First-principles data

According to hybrid DFT (HSE06), MgZn<sub>3</sub>Te<sub>4</sub> (I-42m) has a calculated VBM–CBM gap of 2.39 eV. Experimentally, MgZn3Te4 (alloy, F-43m) has a band gap of 2.4 eV (UV-vis-NIR transmittance).
At the DFT (r2SCAN) level, RbFe<sub>2</sub>Te<sub>3</sub> (Cmcm) shows a calculated VBM–CBM gap of 0.85 eV.
At the an optimally tuned hybrid level, alpha-alumina shows a calculated VBM–CBM gap of 9.84 eV. In experiments on it, the band gap is 8.8 eV (α, direct).
At the DD-r2SCANH with spin-orbit coupling level, LaBN<sub>2</sub> (P-1) shows a calculated VBM–CBM gap of 3.53 eV.
According to DD-r2SCANH with spin-orbit coupling, Ca<sub>2</sub>PI (R-3m) has a calculated VBM–CBM gap of 2.84 eV.
At the hybrid DFT (HSE06) level, rhombohedral Sb2Te3 (R-3m) shows a calculated VBM–CBM gap of 0.64 eV. When it is measured, the band gap is 0.26 eV (rhombohedral tetradymite-type, 4.2 K, tunnelling spectroscopy).
According to DFT (r2SCAN), gallium phosphite (P6<sub>3</sub>/m) has a calculated VBM–CBM gap of 6.35 eV.
At the GW (G₀W₀@HSE06) level, Cd<sub>4</sub>TeS<sub>3</sub> (R3m) (start: HSE06) shows a calculated VBM–CBM gap of 1.16 eV.